Simulation summary

* B1 CsF(110), 12.6 Å film: HSE06@PBE calculated band-gap energy 6.20 eV [measured: bulk CsF (rocksalt, Fm-3m): band gap 9.9 eV]
* β-PtI2 in P21/c: HSE06@PBE calculated band-gap energy 1.82 eV
* Sb2 Se2 Te1 in R3m, freestanding sheet, 2 layers: LDA (VWN) calculated band-gap energy 0.32 eV
* Cr1 Nb1 P2 W2(110) in P4mm, 9.0 Å film: DFT-PBE (remark: doubtful) calculated band-gap energy 0.00 eV
* S1 Se3 Sn2 in Pm, freestanding sheet, 2 layers: rev-vdW-DF2 calculated band-gap energy 0.61 eV
* orthorhombic MgSiN2(010) in Pna21, 12.9 Å film: DFT (LDA) calculated band-gap energy 3.00 eV [measured: bulk MgSiN2 (Pna21): band gap 5.6 eV (X-ray emission and absorption)]
* ZrTi3O8 in C222: hybrid DFT (HSE06) calculated band-gap energy 3.67 eV
* Ge1 O4 Si1(100) in P-421m, 4.3 Å film: PBE0@PBE calculated band-gap energy 5.79 eV
* O2 Zr1(100) in Pca21, 10.6 Å film: DFT-PBEsol calculated band-gap energy 3.72 eV [measured: bulk O2 Zr1 (phase not stated): band gap 5.8 eV]
* LiInO2 in I41/amd, (100) surface, 6.5 Å film: DFT (r2SCAN) calculated band-gap energy 2.34 eV [measured: LiInO2 (I41/amd): optical gap 4.0 eV (from a Tauc plot, at an unstated temperature, by diffuse reflectance, on a powder)]
* Co1 Ru3 in C2/m: DFT (r2SCAN) calculated band-gap energy 0.00 eV
* AlB2-type MgB2 in P6/mmm, (11-20) surface, 9.1 Å film: vdW-DF-cx calculated band-gap energy 0.00 eV [measured: bulk MgB2 (P6/mmm): band gap 0 eV (a metal, no gap)]
* Al1 B3 Ga1 In1 N3 P3 in P3: BLYP calculated band-gap energy 0.61 eV
* Al3 As4 In1 in Cm: HSE06@PBE calculated band-gap energy 2.00 eV
* baddeleyite-type TaNO: DFT-PBE calculated band-gap energy 1.96 eV [measured: band gap 2.5 eV]
* Cr1 N5 Ti3 Zr1(110) in I4mm, 8.6 Å film: DFT (r2SCAN) calculated band-gap energy 0.00 eV
* Bi1 S1 Sc1 Te2 in R3m, freestanding sheet, 1 layer: PBE+D3(BJ) calculated band-gap energy 0.87 eV
* Al4 Ti1 W1 in Fdd2: DFT-PBEsol calculated band-gap energy 0.00 eV
* Ca1 Mg1 Si1(001) in Pnma, 16.5 Å film: hybrid DFT (HSE06) (remark: doubtful: the step to a band edge, which was taken from another method's bands, may not hold here) calculated band-gap energy 0.43 eV [measured: bulk Ca1 Mg1 Si1 (Pnma): band gap 0.26 eV (photoemission)]
* Ni1 Ti1(010) in P21/m, 9.9 Å film: DFT-PBEsol calculated band-gap energy 0.00 eV [measured: bulk Ni1 Ti1 (martensite, P21/m): band gap 0 eV (metallic, no gap)]
* Mo1 S2 Se2 W1 in Pm, freestanding sheet, 2 layers: r²SCAN+D3(BJ) calculated band-gap energy 1.29 eV [measured: Mo1 S2 Se2 W1 (alloy, P63/mmc): optical gap 1.74 eV (nanostructure, UV-Vis absorbance)]
* Ga4 In1 P5(010) in Cm, 7.8 Å film: DFT-PBEsol calculated band-gap energy 1.16 eV
* C1 N1 Nb1 Ta1(11-20) in R-3m, 4.7 Å film: DFT (r2SCAN) calculated band-gap energy 0.00 eV
* In6 S1 Se2 Te3, freestanding sheet: PBE0@PBE calculated band-gap energy 2.69 eV